{"compound": "Zr3Pd2Al", "space_group": "P4/mmm", "system": "Hf-for-Zr substitution (next to 4 Al, 4 Pd and 4 Zr), 1/12 substitution", "method": "DFT-r2SCAN", "substitution energy [eV]": 0.15}
{"compound": "Na2Te3Mo3O16", "space_group": "C2", "system": "neutral O vacancy (site 3 of 8), 24-atom cell", "method": "MN15", "remark": "doubtful: a hybrid seldom loses a moment, so this one has probably kept a false state from its start", "calculated widest gap near the Fermi level [eV]": 4.465, "calculated gap between filled and empty levels [eV]": 4.465, "net spin moment of the cell [μB]": 0.000, "largest spin moment on one atom [μB]": 0.847, "expt.": "undoped Na2Te3Mo3O16 (C2): band gap 2.95 eV"}
{"compound": "CoPt2", "space_group": "I4/mmm", "method": "MACE-MPA-0 (machine-learned potential)", "energy of formation [eV/atom]": -0.10}
{"compound": "CaYAuAg", "space_group": "F-43m", "method": "PET-OMat-S (machine-learned potential)", "lowest optical phonon at the zone centre (negative if imaginary) [cm⁻¹]": 50.56}
{"compound": "SrAl2Te4", "space_group": "P4/nbm", "system": "(100) surface, 12.3 Å film", "method": "DFT-r2SCAN", "surface energy [J/m2]": 0.21}
{"compound": "HfZr2MoC4 (11-20)", "space_group": "R3m", "system": "d_slab = 8.1 Å", "method": "DFT-HSE06", "density of states within about 0.2 eV of the Fermi level [states/eV per atom]": 0.197}
{"compound": "Au4In3Sb", "space_group": "Pmm2", "system": "Hg-for-Au substitution (next to 2 Au, 3 In and 4 Sb), 6.25% Hg doping", "method": "r²SCAN+SOC", "density of states within about 0.4 eV of the Fermi level [states/eV per atom]": 0.321}
{"compound": "CaSc2O4", "space_group": "I4_1/amd", "system": "Se-for-O substitution, 1/16 substitution", "method": "DFT-PBEsol", "substitution energy [eV]": 3.95}
{"compound": "Sc3HfC2S2", "space_group": "P3m1", "system": "neutral C vacancy (next to 3 Hf and 3 Sc), 32-atom cell", "method": "MS-PBEl", "density of states within about 0.4 eV of the Fermi level [states/eV per atom]": 0.276}
{"compound": "MgLaAg2 (10-10)", "space_group": "P6_3/mmc", "system": "d_slab = 8.3 Å", "method": "WC", "remark": "doubtful: it includes the strain energy of another functional's geometry", "surface energy [J/m2]": 1.32}
{"compound": "KLiCu2Cl4 (001)", "space_group": "I222", "system": "d_slab = 12.0 Å", "method": "DFT-PBEsol", "surface energy [J/m2]": 0.10}
{"compound": "SrRhPdP2", "space_group": "I-4m2", "system": "Zn-for-Pd substitution, 1/5 substitution", "method": "r²SCAN+SOC", "remark": "doubtful: it includes the strain energy of another functional's geometry", "substitution energy [eV]": 0.76}
{"compound": "Cu3In7", "space_group": "Im-3m", "method": "DFT-r2SCAN", "lattice constant a [Å]": 9.426}
{"compound": "MgAg3In3", "system": "(0001)-oriented film, approximately 11 Å thick, indexed in the unit cell of the ordered structure", "method": "DFT-PBEsol", "remark": "doubtful", "density of states within about 0.2 eV of the Fermi level [states/eV per atom]": 0.365}
{"compound": "Pt13Ag3", "space_group": "Amm2", "system": "neutral Pt-on-Ag antisite (next to 2 Ag and 10 Pt), 32-atom simulation cell", "method": "GAM", "density of states within about 0.4 eV of the Fermi level [states/eV per atom]": 1.335}
{"compound": "ZrS", "space_group": "I4_1md", "system": "Sn-for-Zr substitution, 1/18 substitution", "method": "DFT-r2SCAN", "substitution energy [eV]": 4.18}